Simulation summary

According to SevenNet-0+D3(BJ) (machine-learned potential), ScPb$_{2}$TaO$_{6}$ (space group Amm2, orthorhombic) has a volume of 13.9 Å³/atom.
According to PBE, ordered Si$_{0.5}$Ge$_{0.5}$ (space group Imm2, orthorhombic) (-0.5% biaxial strain in the (001) plane) has a volume of 23.2 Å³/atom.
At the PBEsol+D3(BJ) level, Sn3Si (space group P-4m2) (+1.6% uniaxial strain along [110]) shows a volume of 30.5 Å³/atom.
According to rigid-ion Morse (force field), rhombohedral BaTiO3 (space group R3m) (-1% uniaxial strain along [0001]) (remark: doubtful) has a volume of 12.7 Å³/atom. When unstrained BaTiO3 (R3m) is measured, the volume is 12.83 Å³/atom (diffraction).
At the GFN1-xTB (tight binding) level, rock salt gallium(III) nitride shows a volume of 11.0 Å³/atom. Experiment gives GaN (P63mc) a volume of 11.52 Å³/atom (diffraction).
At the PBE+D3(BJ) level, ZrV2SSe5 (space group P3m1) (-3.6% biaxial strain in the (0001) plane) shows a volume of 19.3 Å³/atom.
According to PBE+D3(BJ), PdRu$_{3}$ (space group Pm-3m, cubic) has a volume of 13.7 Å³/atom.
According to MACE-MPA-0 (machine-learned potential), ordered Mg$_{0.25}$Zn$_{0.5}$Hg$_{0.25}$Se (space group Pmm2, orthorhombic) (-0.5% biaxial strain in the (001) plane) has a volume of 26.1 Å³/atom.
At the Stillinger-Weber (force field) level, ordered Cd$_{0.25}$Zn$_{0.75}$S$_{0.75}$Te$_{0.125}$Se$_{0.125}$ (space group Pm, monoclinic) (+1% biaxial strain in the (100) plane) shows a volume of 22.8 Å³/atom.
At the PBE level, CdSiSb2 (space group P4/mmm) shows a volume of 24.7 Å³/atom.
At the MACE-MPA-0 (machine-learned potential) level, K$_{2}$Zn$_{6}$O$_{7}$ (space group P4$_{2}$/mnm, tetragonal) (-2.4% biaxial strain in the (001) plane) shows a volume of 13.5 Å³/atom. Measurements on unstrained K2Zn6O7 (P42nm) find a volume of 13.20 Å³/atom (diffraction).
At the Vashishta (force field) level, beta-cristobalite silicon dioxide (space group Fd-3m, cubic) (-1.2% uniaxial strain along [111]) shows a volume of 17.1 Å³/atom. Experimentally, unstrained SiO2 (Fd-3m) has a volume of 15.04 Å³/atom (diffraction).
According to PBEsol+U, chalcopyrite copper gallium selenide (at 4 GPa) has a volume of 20.4 Å³/atom. Experiment gives CuGaSe2 (I-42d) at ambient pressure a volume of 21.76 Å³/atom (293 K, diffraction).
According to PBEsol, ZrSnSi$_{2}$O$_{8}$ (space group Immm, orthorhombic) has a volume of 10.1 Å³/atom.
At the MACE-MPA-0 (machine-learned potential) level, β′-AgZn (+2.25% uniaxial strain along [110]) shows a volume of 16.2 Å³/atom. Experimentally, unstrained AgZn (Pm-3m) has a volume of 15.72 Å³/atom (diffraction).
According to r2SCAN, WTaGeSi$_{3}$ (space group Cm, monoclinic) has a volume of 14.4 Å³/atom.
According to r2SCAN, ordered Sn$_{0.5}$Ge$_{0.5}$S$_{0.5}$Se$_{0.5}$ (space group R3m, rhombohedral) has a volume of 24.7 Å³/atom.
At the r2SCAN level, Li2ScBiS4 (space group C2/m) shows a volume of 19.7 Å³/atom.
According to MEAM (force field), CoNi$_{3}$Al$_{4}$ (space group P4/mmm, tetragonal) (at 1.5 GPa) has a volume of 11.8 Å³/atom.
According to PET-OMat-S (machine-learned potential), PtCd4 (space group Ccce) has a volume of 24.8 Å³/atom.
At the PET-OMat-S (machine-learned potential) level, NiPd (space group P-3m1, trigonal) shows a volume of 13.3 Å³/atom.
At the rev-vdW-DF2 level, Nb2WMoS8 (space group P-6m2) (+1% uniaxial strain along [11-20]) shows a volume of 18.7 Å³/atom.
According to PW91+SOC, fluorite-type AuIn$_{2}$ has a volume of 24.8 Å³/atom. As measured, it has a volume of 22.91 Å³/atom (diffraction).
According to CHGNet 0.3.0 (machine-learned potential), rock salt cadmium(II) oxide has a volume of 13.6 Å³/atom. Experimentally, it has a volume of 12.95 Å³/atom (diffraction).
At the PBEsol level, cadmium cyanamide (space group R-3m, rhombohedral) shows a volume of 13.1 Å³/atom. In the lab, it shows a volume of 13.10 Å³/atom (diffraction).
According to PBE+D3(BJ), NiAs-type barium monoxide (space group P6$_{3}$/mmc, hexagonal) (-0.5% biaxial strain in the (0001) plane) has a volume of 20.5 Å³/atom.
According to revPBE+D3(BJ), CuPt-type In$_{0.5}$Ga$_{0.5}$P has a volume of 22.9 Å³/atom.
According to PBE, 15R-zinc(II) sulfide (space group R3m, rhombohedral) (+1% uniaxial strain along [1-100]) has a volume of 20.3 Å³/atom. Experiment gives unstrained ZnS (15-layer polytype, R3m) a volume of 19.85 Å³/atom (diffraction).
According to PBEsol, DyScTe$_{2}$ (space group R-3m, rhombohedral) has a volume of 26.7 Å³/atom.
At the PBE level, ordered Sn$_{0.125}$Si$_{0.375}$Ge$_{0.5}$ (space group P3m1, trigonal) shows a volume of 23.7 Å³/atom.
According to PBEsol, Nb6As5P (space group C2) (+1% biaxial strain in the (001) plane) has a volume of 17.1 Å³/atom.
At the PBEsol level, indium bismuthide (space group Immm, orthorhombic) shows a volume of 29.0 Å³/atom. When InBi (P4/nmm) is measured, the volume is 29.88 Å³/atom (diffraction).